| compound | space group | experimental value | functional | result |
|---|---|---|---|---|
| cubic perovskite LiBaF3 | - | a = 3.995 Å (perovskite) | r2SCANh | cell parameter a 3.974 Å |
| NaSmP2S6 | P21/c | - | PBE+D3 | cell parameter a 11.440 Å; unit-cell edge length b 7.263 Å; cell length c 10.956 Å; lattice parameter β 111.52 ° |
| KH | No. 225 | a = 5.71 Å (rock salt) | vdW-DF2 | cell parameter a 5.662 Å |
| Ag2VI3O11 | No. 61 | - | PBE+U | cell parameter a 7.188 Å; unit-cell edge length b 35.715 Å; cell length c 8.135 Å |
| LiCa3OsO6 | No. 167 | a = 9.274, c = 10.78 Å (290 K, diffraction) | r2SCAN+D4 | cell parameter a 9.230 Å; cell length c 10.720 Å |
| zircon (ZrSiO4) | - | a = 6.6, c = 5.98 Å (zircon) | optB86b-vdW | cell parameter a 6.635 Å; cell length c 6.016 Å |
| cubic BAs | - | a = 4.777 Å (cubic, 298 K) | BEEF-vdW | cell parameter a 4.824 Å |
| La4InSbS9 | No. 92 | a = 10.273, c = 28.312 Å (293 K, diffraction) | RPBE | cell parameter a 10.569 Å; cell length c 28.709 Å |
| bismuthinite (Bi2S3) | No. 62 | a = 11.322 Å (powder X-ray diffraction, on the paper's own axes) | revTPSS | cell parameter a 11.332 Å; unit-cell edge length b 3.988 Å; cell length c 11.072 Å |
| InP | - | a = 5.869 Å (sphalerite, 298 K) | vdW-DF3-opt2 | cell parameter a 5.917 Å |
| vacancy-ordered double perovskite Rb2SnBr6 | No. 225 | a = 10.678 Å (powder X-ray diffraction) | optB86b-vdW | cell parameter a 10.629 Å |
| bowieite (Rh2S3) | - | a = 8.462, b = 5.985, c = 6.138 Å (diffraction, on the paper's own axes) | HSE06 | cell parameter a 8.441 Å; unit-cell edge length b 5.969 Å; cell length c 6.132 Å |